With r²SCAN+U, we obtain for LiNi$_{3}$O$_{4}$ (C2/m) a volume per atom of 9 Å³/atom. With DFT-r2SCAN, we obtain for AlTi$_{2}$ (I4/mmm) a volume per atom of 17 Å³/atom. Calculations on CNb$_{2}$P (P6$_{3}$/mmc) with r²SCAN+rVV10 yield a volume per atom of 14 Å³/atom. With DFT-r2SCAN, we obtain for O$_{8}$Th$_{3}$Zr (I-42m) a volume per atom of 14 Å³/atom. Calculations on CsF$_{3}$Sn (R3m) with r²SCAN+rVV10 yield a volume per atom of 22 Å³/atom. Experiment gives CsF3Sn (P21/c) a volume of 22.72 Å³/atom (296 K, diffraction). Calculations on AlCu$_{2}$Li$_{3}$ (P-3m1) with DFT-r2SCAN yield a volume per atom of 14 Å³/atom. Calculations on NbO$_{5}$P (C2/c) with DFT-r2SCAN yield a volume per atom of 13 Å³/atom. Experiment gives NbO5P (P4/n) a volume of 11.97 Å³/atom (diffraction). Calculations on O$_{7}$PVZr (Pca2$_{1}$) with DFT-r2SCAN yield a volume per atom of 16 Å³/atom. Calculations on SrGe2O5 (P-1) with DFT-r2SCAN yield a volume per atom of 12 Å³/atom. With DFT-PBE, we obtain for Ca2PtBi (P4/mmm) a volume per atom of 26 Å³/atom. With DFT-r2SCAN, we obtain for GaMgNi$_{2}$ (Fm-3m) a volume per atom of 13 Å³/atom. Calculations on K$_{2}$Nb$_{4}$O$_{11}$ (Cm) with DFT-r2SCAN yield a volume per atom of 14 Å³/atom. With HSE06+D3, we obtain for InLiSe (Pnma) a volume per atom of 21 Å³/atom. With DFT-PBEsol, we obtain for BMo$_{2}$ (Cmcm) a volume per atom of 12 Å³/atom. Measurements on BMo2 (I4/mcm) find a volume of 12.15 Å³/atom (diffraction). Calculations on CsLiO$_{4}$W (P6$_{3}$) with DFT-r2SCAN yield a volume per atom of 20 Å³/atom. Calculations on CuTe (P6$_{3}$/mmc) with DFT-r2SCAN yield a volume per atom of 20 Å³/atom. Experimentally, CuTe (Pmmn) has a volume of 21.37 Å³/atom (diffraction). With DFT-r2SCAN, we obtain for Be$_{3}$FeNi (Cmcm) a volume per atom of 9 Å³/atom. With DFT-r2SCAN, we obtain for KN$_{2}$Re (P6$_{3}$/mmc) a volume per atom of 12 Å³/atom. With DFT-r2SCAN, we obtain for AsKMoO$_{6}$ (P312) a volume per atom of 15 Å³/atom. In experiments on AsKMoO6 (Pnma), the volume is 13.70 Å³/atom (293 K, diffraction). With r²SCAN+rVV10, we obtain for Mg$_{2}$O$_{9}$Ta$_{2}$Zn$_{2}$ (P-3c1) a volume per atom of 11 Å³/atom. Calculations on N$_{3}$NaTi$_{2}$ (P-3m1) with DFT-PBEsol yield a volume per atom of 10 Å³/atom. With DFT-r2SCAN, we obtain for BiN (Fm-3m) a volume per atom of 17 Å³/atom. Calculations on Fe2IrGe (F-43m) with DFT-r2SCAN yield a volume per atom of 13 Å³/atom. With DFT-r2SCAN, we obtain for Si$_{2}$V (I4/mmm) a volume per atom of 13 Å³/atom. Experiment gives Si2V (P6422) a volume of 12.82 Å³/atom (diffraction).